DFT results

monoclinic ordered In0.25Ga0.75Se [Cm, no. 8]
functional: PBE+D3
calculated smallest valence-to-conduction band gap at the same k-point: 0.580 eV

triclinic ordered Sn0.25Ge0.25Si0.5O2 [P1, no. 1]
functional: GGA-PBE
heat of formation: -2.08 eV atom⁻¹

orthorhombic CdGa2S4 (cadmium gallium sulfide) [Ama2, no. 40]
functional: PET-MAD-S 1.6 (machine-learned potential)
volume: 23.0 Å³ per atom
observed: CdGa2S4 (I-4): volume 22.37 Å³/atom (diffraction)

4H hexagonal metallic silver, Pt substitutional (site 1 of 2), 25% Pt-doped
functional: TPSS
density of states N(E) averaged over approximately EF ± 0.4 eV: 0.336 states/eV per atom

cubic CuAl [Pm-3m, no. 221]
functional: LDA
volume: 12.6 Å³ per atom
observed: CuAl (C2/m): volume 14.03 Å³/atom (diffraction)

BiSbTe3, In substitutional on Bi in a sheet, on 1 of 4 sublattice sites
functional: PBE+D3
remark: doubtful
VBM depth below vacuum: 5.13 eV

GaSe (gallium monoselenide), Sn substitutional on Ga in a sheet, on 1 of 18 sublattice sites
functional: LDA
calculated largest eigenvalue gap in the neighborhood of the Fermi level: 1.567 eV
calculated E_gap (HOMO-LUMO): 0.000 eV

Sb3AsO6 [P21]
functional: PBE+D3
remark: doubtful: it includes the strain energy of another functional's geometry
ΔE_mix vs. P21/c As2O3 and P21/c Sb2O3: -4.475 meV/atom